First-principles data

With linear response in r2SCAN, we obtain for Ca1 Ga1 (space group Cmcm, no. 63) a r2SCAN electron-phonon coupling strength of 0.56.

Calculations on Hf1 Re1 (space group Pm-3m, no. 221) (wavelength: 800, thickness: 10) with PBEsol yield a metric chroma (C*) of 9, a solar absorptivity of a planar surface of 35 %, a light transmittance τv for a 10-nm-thick layer of 35 % and a spectral bandwidth of optical hyperbolicity of 0.00 eV.

Calculations on Ca2 Ge3 Zn6 (space group P-62m, no. 189) with r2SCAN yield a mass per unit volume of 5.59 g cm⁻³, an energy relative to the most stable decomposition products of -9 meV/atom, an energy of cohesion of 2.61 eV/atom and a DOS at the Fermi level of 0.18 per eV per atom.

With HSE06, we obtain for Mn2 N2 Sr1 (space group P-3m1, no. 164) a calculated energy band gap of 1.18 eV.

Calculations on Rb4ZrTe3Se (space group Pnma) (gap: HSE06, wavelength: 589, thickness: 500) with r2SCAN with independent particles and HSE06's gap, at 589 nm yield a real part of the refractive index at 589 nm (provided the direct gap exceeds the photon energy) of 2.22 and a birefringence at 589 nm (if below the direct band gap) of 0.080.

Calculations on Cu1 H1 Zr2 (space group I-4m2, no. 119) with r2SCAN yield a formation energy from the elements of -0.27 eV/atom.

Calculations on Ba1 O3 Zn2 (space group Cmc21, no. 36) with DD-r2SCANH with spin-orbit coupling yield a calculated energy band gap of 4.60 eV.

Calculations on S7 Sb2 Zn4 (space group Cm, no. 8) with r2SCAN+rVV10 yield a calculated energy band gap of 1.77 eV.

Calculations on As2 K4 Zn1 (space group R-3m, no. 166) with HSE06 yield a calculated minimum vertical gap between the valence and conduction bands of 1.49 eV.

With r2SCAN, we obtain for NiPdBe2 (space group P4/mmm) a bulk resistivity at room temperature of 7.4 uOhm cm.

Calculations on B2 AuZn (space group Pm-3m) with PBEsol, at 300 K with vibrations yield a mean atomic volume at room temperature from the PBEsol functional with lattice vibrations of 15.64 Å3/atom. Measurements on it find a volume of 15.48 Å³/atom (diffraction).

With HSE06, we obtain for lizardite-1T (Mg3Si2O5(OH)4) a calculated energy band gap of 6.28 eV.

With self-consistent phonons (a learned potential corrected by r2SCAN, on DFT's structure as the potential relaxed it when warm), we obtain for SrAlSiH (space group P3m1) (temperature: 300) a lowest static phonon frequency in the supercell at room temperature (SCPH, r2SCAN-corrected potential) of 54 cm⁻¹, a static ω of the softest cell-doubling phonon (T = 300 K, SCPH, r²SCAN-corrected ML potential) of 90 cm⁻¹, a static frequency of the lowest Γ-point optical phonon at room temperature from SCPH with an r2SCAN-corrected potential of 149 cm⁻¹, a static frequency of the lowest zone-center optical phonon, if polar, at room temperature (SCPH, r2SCAN-corrected potential) of 149 cm⁻¹, a degree of anharmonicity at room temperature (SCPH, machine-learned potential corrected to r2SCAN) of 0.30 and a vibrational contribution to the free energy at room temperature by SCPH with an interatomic potential corrected to the r2SCAN level of 42.6 meV/atom.

With r2SCAN, we obtain for K1 O6 Os2 (space group P-1, no. 2) a mass per unit volume of 7.70 g cm⁻³, an energy relative to the most stable decomposition products of -22 meV/atom, an energy of cohesion of 5.13 eV/atom and a DOS at the Fermi level of 0.34 per eV per atom.

With a learned potential, quasi-harmonic to first order, on a structure that the potential relaxed and DFT didn't, we obtain for Cu2 In1 Y2 (space group P4/mbm, no. 127) a mean linear thermal expansivity at room temperature calculated with a machine-learned force field (MLFF) of 12.8 ×10⁻⁶ K⁻¹, a mean linear thermal expansion coefficient from 300 to 1000 K predicted by a machine-learning potential of 13.1 ×10⁻⁶ K⁻¹, an average Grüneisen parameter at room temperature from a machine-learning potential of 1.56, a thermal pressure coefficient at room temperature from a machine-learning potential of 2.98 MPa/K, a linear thermal expansion coefficient along the a axis at room temperature from a machine-learning potential of 14.7 ×10⁻⁶ K⁻¹ and a coefficient of thermal expansion in the b direction at room temperature calculated with a machine learning interatomic potential of 14.7 ×10⁻⁶ K⁻¹.

With HSE06+D3, we obtain for Br1 Cd1 S2 Sb1 (space group C2/m, no. 12) a formation energy from the elements of -0.61 eV/atom.

With r2SCAN+rVV10, we obtain for AgCdScI6 (space group P312) an electron density-of-states effective mass of 5.52 m₀, a smallest principal value of the conduction-band effective mass tensor of 1.00 m₀, a largest principal value of the conduction-band effective mass tensor of 23.47 m₀, an energy separation to the next conduction band at the CBM of 0.39 eV, a valence-band DOS effective mass of 4.55 m₀ and a mh* along the lightest direction of 1.09 m₀.

Calculations on Ca1 F6 Mg2 (space group P-31m, no. 162) with r2SCAN yield a formation energy from the elements of -3.95 eV/atom.

With linear response in PBEsol, we obtain for Be2 P3 Sc2 (space group R-3m, no. 166) an electron-phonon coupling constant of 0.16.

With HSE06, we obtain for ZnGeAs2 (space group Pna21) a calculated minimum vertical gap between the valence and conduction bands of 1.18 eV. Measurements on ZnGeAs2 (chalcopyrite, I-42d) find a band gap of 1.15 eV (300 K).

Calculations on Cl6 Li1 Nb1 (space group R-3, no. 148) (temperature: 600, doping: 21) with r2SCAN yield an electron transport effective mass at 600 K and a carrier density of 10²¹ cm⁻³ of 4.78 m₀, a Fermi surface complexity factor at an electron concentration of 10²¹ cm⁻³ and 600 K of 0.7, a peak thermoelectric power factor (PF) for electrons along the most favorable axis at 600 K with a constant relaxation time of 10 fs of 19.6 μW/(cm K²), a conductivity mass for p-type doping of 10²¹ cm⁻³ at 600 K of 5.59 m₀, a Nv*K* (p = 10²¹ cm⁻³, T = 600 K) of 1.0 and a (S²σ)_max for hole doping along the highest-PF axis (CRTA, τ = 10 fs, T = 600 K) of 29.7 μW/(cm K²).

With a learned potential, quasi-harmonic to first order, on a structure that the potential relaxed and DFT didn't, we obtain for Nb1 Zn3 Zr4 (space group Im-3m, no. 229) a thermal expansion coefficient along the c axis at room temperature from a machine-learned potential of 9.2 ×10⁻⁶ K⁻¹.

Calculations on KBaHg2 (space group Fm-3m) with linear response in PBEsol yield an electron-phonon coupling constant of 0.84.

With PBEsol, at 300 K with vibrations, we obtain for Ir2 P2 Sc1 (space group P-3m1, no. 164) a mean atomic volume at room temperature from the PBEsol functional with lattice vibrations of 15.82 Å3/atom.

With r2SCAN, we obtain for MgTe (space group F-43m) a cell volume per atom of 33.8 Å3/atom. Measurements on MgTe (P63mc) find a volume of 33.00 Å³/atom (diffraction).

Calculations on CsHf2Se3F3 (space group P-3) with derived from perturbation theory for the dielectric response (r2SCAN) yield a refractive index for light polarised along the slowest principal axis of 2.64 and a maximum principal-axis Born charge Z* for Hf of 6.89 e.

With r2SCAN, we obtain for B2 Li3 Lu1 O6 (space group P-3, no. 147) a mass per unit volume of 4.34 g cm⁻³, an energy relative to the most stable decomposition products of 29 meV/atom and an energy of cohesion of 5.98 eV/atom.

Calculations on Pd2 Sr1 Zn2 (space group I4/mmm, no. 139) with PBEsol yield a magnetic moment of 0.00 μB per atom.

Calculations on Lu2Y2ThIn3 (space group Cmcm) with r2SCAN yield a spin polarization P of the electric current (P < 0 for minority spin) of 2 %, a lowest plasma frequency ωp along any direction of 1.57 eV, a largest plasma energy ħω_p along any direction of 2.06 eV, a resistivity scaling figure of merit ρ0 × λ of 34.5 10⁻¹⁶ Ω m², a minimum ρλ over the transport axes of 27.4 10⁻¹⁶ Ω m² and a ρλ figure of merit along the least favorable axis of 43.8 10⁻¹⁶ Ω m².

Calculations on Cu2 Mg1 Pr1 (space group P63/mmc, no. 194) with r2SCAN yield a cell volume per atom of 20.0 Å3/atom.

With r2SCAN+rVV10, we obtain for NaAlF4 (space group Cmc21) a cell volume per atom of 11.6 Å3/atom. When NaAlF4 (Cmcm) is measured, the volume is 11.84 Å³/atom (diffraction).

With an independent-particle absorption spectrum (r2SCAN, shifted to G0W0's gap), we obtain for H4 La3 N3 Sr2 (space group I4/mmm, no. 139) a polarization-dependent absorption edge shift of 0.30 eV, a maximum theoretical power conversion efficiency (PCE) of a solar absorber layer 500 nm thick of 29.7 %, an absorption coefficient at 1064 nm of 2.93 per μm, a birefringence at 1064 nm of 0.011, a n(1064 nm) of 2.71 and a calculated absorption onset relative to the band gap of 0.03 eV.